Calculated properties

Q: What does WC give for γ-HMnO2 (P21/c)?
A: The largest spin moment on one atom is 3.427 μB.

Task: estimate the LDA result for fcc nickel (spins alternating (001) planes).
Answer: largest spin moment on one atom 0.000 μB and energy relative to the ferromagnetic start 48.87 meV per Ni atom
Measurements on Ni (Fm-3m) find an ordered moment of 0.62 μB (for Ni, neutron scattering).

Task: estimate the PBE+D2 result for Mn$_{4}$O$_{3}$S$_{3}$ (R32, No. 155) (+3% biaxial strain in the (0001) plane).
Answer: largest spin moment on one atom 3.728 μB

Q: What does GGA-PBE give for CaMn$_{2}$SbBi (P3m1, No. 156)?
A: The largest spin moment on one atom is 3.456 μB.

Q: What does PBE+U give for Sr$_{3}$Ti$_{4}$V$_{2}$O$_{15}$ (P1, No. 1)?
A: The largest spin moment on one atom is 1.130 μB.

Task: estimate the GGA-PBE result for hexagonal GdH$_{3}$O$_{3}$ (+1% biaxial strain in the (0001) plane).
Answer: largest spin moment on one atom 6.793 μB, energy relative to the unstrained cell 0.282 meV/atom and mean in-plane stress, positive in tension 0.931 GPa

Task: estimate the PBE+U result for CaAgFeF$_{6}$ (P$\bar{3}$1c, No. 163).
Answer: largest spin moment on one atom 4.430 μB

Task: estimate the LAK result for BaSrFeBiO$_{6}$ (F$\bar{4}$3m, No. 216) (remark: not the ground state).
Answer: largest spin moment on one atom 3.197 μB

Task: estimate the PBE+U result for NaTl$_{2}$CoF$_{6}$ (P$\bar{1}$, No. 2).
Answer: largest spin moment on one atom 3.250 μB

Task: estimate the r²SCAN result for La$_{3}$FeAl$_{2}$O$_{9}$ (P4/mmm, No. 123) (at 12 GPa) (remark: doubtful: the k-mesh, or the interpolation on it, may be too coarse).
Answer: largest spin moment on one atom 2.325 μB

Q: What does GGA-PBEsol give for Fe$_{3}$CoNi (R3m, No. 160)?
A: The largest spin moment on one atom is 2.234 μB.

Task: estimate the r²SCAN result for Na$_{3}$Ag$_{2}$NiO$_{4}$ (Pmn2$_{1}$, No. 31).
Answer: largest spin moment on one atom 1.870 μB

Task: estimate the LDA result for MgMnSeTe (Pm, No. 6) (+2% uniaxial strain along [001]).
Answer: largest spin moment on one atom 4.008 μB

Task: estimate the RPBE result for AlBiFe2O6 (R3).
Answer: largest spin moment on one atom 3.651 μB

Task: estimate the GGA-PBE result for CaCo$_{4}$O$_{8}$ (R$\bar{3}$m, No. 166).
Answer: largest spin moment on one atom 0.431 μB

Task: estimate the GGA-PBE result for GdZnPb (P6$_{3}$/mmc, No. 194).
Answer: largest spin moment on one atom 6.818 μB

Task: estimate the GGA-PBE result for Sr2ScMnO5F (Pmmm) (remark: not the ground state).
Answer: largest spin moment on one atom 2.372 μB

Q: What does r²SCAN give for SiVN2F2 (Pm)?
A: The largest spin moment on one atom is 0.734 μB.

Q: What does GGA-PBEsol give for NaFeSn$_{2}$O$_{6}$ (C2/c, No. 15) (-0.8% biaxial strain in the (001) plane) (remark: not the ground state)?
A: The largest spin moment on one atom is 3.977 μB, the energy relative to the unstrained cell is 0.624 meV/atom and the mean in-plane stress, positive in tension is -0.748 GPa.

Q: What does SCAN give for HgMnTe$_{2}$ (P$\bar{4}$m2, No. 115)?
A: The largest spin moment on one atom is 4.201 μB.

Q: What does PBE0 give for CdNiCl$_{4}$ (C2/m, No. 12) (-1.2% uniaxial strain along [010])?
A: The largest spin moment on one atom is 1.704 μB.

Q: What does LDA give for SbFeO$_{2}$F$_{2}$ (C2/c, No. 15) (at 4 GPa)?
A: The largest spin moment on one atom is 3.839 μB.

Task: estimate the LDA result for Sr$_{2}$CoVO$_{6}$ (P4/mmm, No. 123) (at 4 GPa) (remark: doubtful).
Answer: largest spin moment on one atom 1.417 μB

Q: What does AM05 give for FeScO$_{3}$ (R32, No. 155)?
A: The largest spin moment on one atom is 3.709 μB.
In the lab, FeScO3 (R3c) shows an ordered moment of 3.71 μB (for Fe, roughly, at 5 K).

Q: What does GGA-PBE give for bismuth ferrite (BiFeO$_{3}$) (P4mm, No. 99)?
A: The largest spin moment on one atom is 3.939 μB.
In experiments on BiFeO3 (R3c), the ordered moment is 3.75 μB (for Fe).

Task: estimate the HSE result for VPF (Cmmm, No. 65) (remark: not the ground state).
Answer: largest spin moment on one atom 1.845 μB

Task: estimate the rev-vdW-DF2 result for CrSnTe$_{3}$ (R$\bar{3}$, No. 148).
Answer: largest spin moment on one atom 3.008 μB

Q: What does r²SCAN give for Co$_{11}$ZnO$_{16}$ (P$\bar{4}$m2, No. 115)?
A: The largest spin moment on one atom is 2.570 μB.

Task: estimate the PBE+U result for EuGdBr$_{5}$ (C2/c, No. 15).
Answer: largest spin moment on one atom 6.860 μB

Task: estimate the r²SCAN result for Rb$_{2}$AgCrF$_{6}$ (Fm$\bar{3}$m, No. 225).
Answer: largest spin moment on one atom 2.880 μB

Q: What does LDA give for CoBr2 (P-3m1)?
A: The largest spin moment on one atom is 2.334 μB.
Experimentally, it has an ordered moment of 2.8 μB (hexagonal, for Co, neutron diffraction).

Task: estimate the PBE+U result for Ba$_{2}$MnGaO$_{5}$ (Ima2, No. 46).
Answer: largest spin moment on one atom 4.010 μB